Computed values

PBEsol+D3 gives C<sub>2</sub>H<sub>6</sub>N<sub>10</sub>O<sub>2</sub> in P-1 an E<sub>f</sub> of -0.3 eV atom⁻¹. In experiments on it, the formation enthalpy is 425.7 kJ/mol (oxygen bomb combustion calorimetry).
AM05 predicts that In2Ga5As6Sb in R3m (remark: doubtful: it includes the strain energy of another functional's geometry) has an E<sub>f</sub> of -0.3 eV atom⁻¹.